{"formula": "tetragonal CaScSb", "sg": "#139", "xc": "r²SCAN+rVV10", "V/N [Å³/atom]": 27.4}
{"formula": "ε-Ti2N", "sg": "#136", "xc": "r²SCAN+rVV10", "V/N [Å³/atom]": 12.2, "measured": "volume = 12.37 Å³/atom (diffraction)"}